First-principles data

Q: What does hybrid DFT (HSE06) give for α-PbO2-type stannic oxide?
A: The volume is 11.8 Å³/atom.
As measured, SnO2 (P42/mnm) has a volume of 11.91 Å³/atom (diffraction).

Q: What does DFT (r2SCAN) give for trigonal ErSSi [No. 156]?
A: The volume is 20.4 Å³/atom.

Q: What does r2SCAN+rVV10 give for orthorhombic Ba₂PbSe [No. 63]?
A: The volume is 38.8 Å³/atom.

Q: What does DFT (r2SCAN) give for tetragonal GaNbSi [No. 141]?
A: The volume is 15.4 Å³/atom.

Q: What does r2SCAN+rVV10 give for rhombohedral Cl₃InTa [No. 148]?
A: The volume is 25.4 Å³/atom.

Task: estimate the DFT (r2SCAN) result for CuPt-ordered AsGa₂P.
Answer: volume 21.5 Å³/atom

Task: estimate the optB86b-vdW result for orthorhombic CsCuNdTe₃ [No. 36].
Answer: volume 33.6 Å³/atom

Q: What does DFT (r2SCAN) give for hexagonal GaInO₃?
A: The volume is 11.5 Å³/atom.
When it is measured, the volume is 11.42 Å³/atom (diffraction).

Task: estimate the HSEsol result for triclinic Cl₉GaHg₄Tl₂ [No. 2].
Answer: volume 32.3 Å³/atom

Task: estimate the DFT (r2SCAN) result for hexagonal AsBZr₂ [No. 194].
Answer: volume 17.6 Å³/atom

Q: What does DFT (r2SCAN) give for orthorhombic Al₈Ni₆SiTb₂Zn [No. 65]?
A: The volume is 14.9 Å³/atom.

Task: estimate the r2SCAN+U result for orthorhombic NiO₄Pd₃ [No. 65].
Answer: volume 12.1 Å³/atom

Task: estimate the r2SCAN+rVV10 result for trigonal Cd₄Ge₂MgSe₃Te₄ [No. 156].
Answer: volume 29.3 Å³/atom

Task: estimate the DFT (r2SCAN) result for tetragonal Al₂BeCSe₂ [No. 119].
Answer: volume 16.6 Å³/atom

Q: What does DFT (r2SCAN) give for monoclinic LaNbO₆SrV [No. 4]?
A: The volume is 12.6 Å³/atom.

Q: What does DFT (r2SCAN) give for orthorhombic BCo₃O₆ [No. 62]?
A: The volume is 8.5 Å³/atom.

Q: What does DFT (r2SCAN) give for hexagonal BiF₃ (bismuth fluoride) [No. 194]?
A: The volume is 12.9 Å³/atom.
In the lab, BiF3 (Fm-3m) shows a volume of 12.10 Å³/atom (295 K, diffraction).

Q: What does DFT (r2SCAN) give for CuZnAuSiTe4 [I-4]?
A: The volume is 27.8 Å³/atom.

Task: estimate the r2SCAN+rVV10 result for tetragonal HgIn [No. 123].
Answer: volume 24.6 Å³/atom
In the lab, HgIn (R-3m) shows a volume of 24.34 Å³/atom (diffraction).

Q: What does DFT (PBEsol) give for cubic AlNi₂ [No. 225]?
A: The volume is 13.1 Å³/atom.

Task: estimate the HSE06+D3 result for Sb2TeSe2 [R-3m].
Answer: volume 26.9 Å³/atom
When Sb2TeSe2 (R3m) is measured, the volume is 28.79 Å³/atom (diffraction).

Task: estimate the DFT (r2SCAN) result for tetragonal Hg₂Pd₅Ti [No. 123].
Answer: volume 16.1 Å³/atom

Task: estimate the hybrid DFT (HSE06) result for trigonal Al₂CS [No. 164].
Answer: volume 16.6 Å³/atom

Task: estimate the DFT (r2SCAN) result for Sc2TaCo3 [Cmmm].
Answer: volume 15.1 Å³/atom